First-principles data

C2H7N3O2 [P-1, no. 2]
functional: DFT-LDA
CBM effective mass: 2.98 m0

Ba2TaPt4Si3 [P-4m2, no. 115]
functional: r2SCAN meta-GGA
density: 10.90 g/cm³
mean nearest-neighbour distance: 2.712 angstrom
lattice parameter along the a axis: 4.438 angstrom
lattice parameter c: 10.21 angstrom
mean Ba-site bond distance (CN = 16): 3.387 angstrom

Li5Fe2Cr5O12 [C2, no. 5]
functional: PBE+U
lattice parameter along the a axis: 5.252 angstrom
unit-cell parameter b: 8.865 angstrom
lattice parameter c: 9.802 angstrom
conventional unit-cell parameter β: 98.90 degrees

Cd6S2SeTe3 [Cm, no. 8], (001) plane strained biaxially by +1%
functional: HSEsol
computed minimum direct energy gap: 1.137 eV

thortveitite-type cobalt(II) pyrophosphate, ↑↑ spin arrangement
functional: DFT (PBEsol)
volume: 10.6 Å³/atom
observed: Co2P2O7 (C2/m): volume = 11.36 Å³/atom (298 K, diffraction)

WV3P4 [Pm, no. 6]
functional: PET-OMat-S (machine-learned potential)
lowest zone-center optical phonon frequency (negative if imaginary): 147.7 cm^-1

NbO (niobium(II) oxide) [Pm-3m, no. 221], uniaxially strained by +1.5% along [111], zero transverse strain
functional: PBEsol+DMFT
largest persistent d-electron local moment in the paramagnet: 0.131 Bohr magnetons
max. d-shell μ_inst: 1.583 Bohr magnetons
QP mass enhancement: 1.131

YCuO3 [R-3c, no. 167]
functional: WC
D(E) averaged from about 0.2 eV below to about 0.2 eV above E_F: 0.244 states/eV per atom

VPd3 [P63/mmc, no. 194], (0001) plane strained biaxially by +0.75%
functional: MEAM (force field)
strain energy E_s: 1.752 meV per atom
mean in-plane normal stress in the tension-positive convention: 2.528 GPa

HfTiNbN3 [P3m1, no. 156]
functional: DFT (PBEsol)
D(E) averaged from about 0.2 eV below to about 0.2 eV above E_F: 0.379 states/eV per atom

MgSc2ZrO6 [R3]
functional: DFT (PBEsol)
E_f: -3.41 eV/atom

In2TeSe [P-6m2, no. 187]
functional: HSE06+D3
volume: 33.1 Å³/atom

ErZnSn [P63/mmc, no. 194]
functional: r2SCAN meta-GGA
volume: 22.2 Å³/atom

Ti3Pt2NiGe3 [P3m1, no. 156]
functional: PET-OMat-S+D3(BJ) (machine-learned potential)
C44: 62.11 GPa
Voigt-Reuss-Hill Poisson ratio ν_VRH: 0.316
polycrystalline longitudinal elastic wave velocity v_l: 5.215 km s⁻¹
transverse sound velocity v_t of the polycrystalline aggregate: 2.706 km s⁻¹
θ_D from the mean sound velocity: 354.4 K

SrWAs3 [C2/m, no. 12]
functional: PET-OMAD-S (machine-learned potential)
volume: 26.3 Å³/atom

RbNa2Au3BiSb [R3m, no. 160]
functional: DFT-LDA
computed bandgap energy: 0.00 eV

Hf2ZrCo [Cmc21]
functional: r²SCAN+rVV10
D(E) averaged from about 0.2 eV below to about 0.2 eV above E_F: 1.192 states/eV per atom

Ru6In5Sn [Cmmm], -1% biaxial strain in the (001) plane
functional: r2SCAN meta-GGA
D(E) averaged from about 0.4 eV below to about 0.4 eV above E_F: 0.908 states/eV per atom
strain energy E_s: 2.804 meV per atom
mean in-plane normal stress in the tension-positive convention: -2.673 GPa

Zr4SnC2Sb [P-6m2, no. 187], at a pressure of 3 GPa
functional: r2SCAN meta-GGA
dilatation ΔV/V: -2.061 %

Cd2BO3F [R-3c, no. 167]
functional: DFT (PBEsol)
computed bandgap energy: 2.24 eV

Sr2PdCd [P4/mmm, no. 123]
functional: PET-MAD-S 1.6 (machine-learned potential)
incompressibility: 36 GPa

Ga4BPAs4 [Imm2, no. 44]
functional: GFN1-xTB (tight binding)
volume: 21.3 Å³/atom

Nb3Au2 [I4/mmm], -3% uniaxial strain along [001]
functional: OFR2
volume: 17.2 Å³/atom
observed: unstrained Nb3Au2 (I4/mmm): volume = 17.34 Å³/atom (diffraction)

MgCuAgI4 [Ama2]
functional: MS2
computed bandgap energy: 2.16 eV